Calculated properties

crystal; symmetry; case; theory; remark; result; experiment
Ca2MgSe3; Cc; -; DFT-PBEsol; doubtful; orientationally averaged effective hole mass (harmonic average) 4.341 m0; -
AgAlS2; P3m1; -; DFT-HSE06; doubtful: it includes the strain energy of another functional's geometry; formation energy -0.81 eV/atom; -
orthorhombic BeCd3Se2Te2; Pmm2, No. 25; using the BeMg3Se2Te2 cell parameters; vdW-DF3-opt2; -; calculated band gap 0.66 eV; -
tetragonal ordered Mg0.5Zn0.5O; I41/amd, No. 141; -2.4% strain applied along the [001] axis; DFT-r2SCAN; -; average Poisson strain 0.828 %; -
Ba2Ca2As2O; I4/mmm; -; SOGGA; -; mean atomic volume 25.9 Å³/atom; -
monoclinic RbAgSb2S4; C2, No. 5; using the RbKSb2S4 cell parameters; DFT-HSE06; doubtful: a control may not isolate what it is meant to, or may not be quite as described; lowest Γ-point phonon frequency excluding acoustic modes (imaginary reported as negative) -72.97 1/cm; -
triclinic In2Ga2Al2Sb5As; P1, No. 1; -; GW (G0W0@HSE06); -; calculated band gap 1.02 eV; -
orthorhombic Ca2MnO3; Immm, No. 71; -; DFT-HSE06; -; mean atomic volume 12.8 Å³/atom; -
tetragonal Na2ZnSiSe4; I-4, No. 82; -; PET-OMAD-S (machine-learned potential); -; "elastic tensor component C11 61.45 GPa; elastic tensor component C12 24.87 GPa; elastic tensor component C13 26.72 GPa; elastic tensor component C33 23.71 GPa; elastic tensor component C44 16.52 GPa"; -
orthorhombic HfO2; Pmn21, No. 31; -; AM05; -; mean atomic volume 10.9 Å³/atom; HfO2 (P21/c): volume = 11.53 Å³/atom (diffraction)
AcLaTl2Se2S2; P2/m; -; SG4; -; formation energy -1.38 eV/atom; -
trigonal Zn6S5Se; P31m, No. 157; -; DFT-HSE06; -; calculated Eg^dir 3.257 eV; -
monoclinic ordered Zr2PSe1.5S0.5; Pm, No. 6; -0.75% strain applied along the [100] axis; rVV10; without LO-TO splitting; ω_max(Γ) 361 1/cm; -
tetragonal Mg2Y2ZnAu3; I4mm, No. 107; -; vdW-DF; -; mean atomic volume 21.0 Å³/atom; -
rhombohedral Y3ScO6; R-3, No. 148; -; DFT-PBEsol; -; "lowest Γ-point phonon frequency excluding acoustic modes (imaginary reported as negative) 105.4 1/cm; one-third of the trace of the high-frequency dielectric tensor 4.194; static refractive index n(0) averaged over directions 2.048; birefringence (ne − no) -0.022"; -
Al2CO; P-4m2; -; DFT-PBEsol; -; bulk elastic modulus 156 GPa; -
trigonal Cd5SnS4Se2; P-3m1, No. 164; -; DFT-PBEsol; -; "elastic tensor component C44 36.39 GPa; Voigt-Reuss-Hill Poisson ratio ν_VRH 0.310; aggregate compressional wave velocity VP 4.333 km/s; shear sound speed (polycrystalline) 2.272 km/s; θD from elastic constants 273.5 K"; -
CuGaO2; I-42d; -; DFT-r2SCAN; -; formation energy -1.36 eV/atom; -
L12 Au3Ni; Pm-3m; -; DFT-r2SCAN; doubtful; "average DOS within approximately ±0.2 eV of the Fermi level 0.742 states/eV per atom; avg. Fermi velocity vF 4.418 10⁵ m/s"; -
triclinic ordered Zn0.5Cd0.5AlCl4; P1, No. 1; -; r2SCAN+D3(BJ); without LO-TO splitting; ω_max(Γ) 545 1/cm; -
tetragonal V3Mo5; P4/mmm, No. 123; at 8 GPa; r2SCAN+rVV10; -; mean atomic volume 14.1 Å³/atom; -
tetragonal VFe2; I4/mmm, No. 139; -; revTPSS; doubtful; net magnetic moment μ 1.09 μB per atom; -
monoclinic ordered Rb0.5Na0.5TlBr0.5Cl1.5; Pm, No. 6; -; DFT-PBEsol; -; ε(0) 11.8; -
monoclinic ordered In0.25Ga0.75P; Pm, No. 6; -; PBE0; -; calculated Eg^dir 2.508 eV; -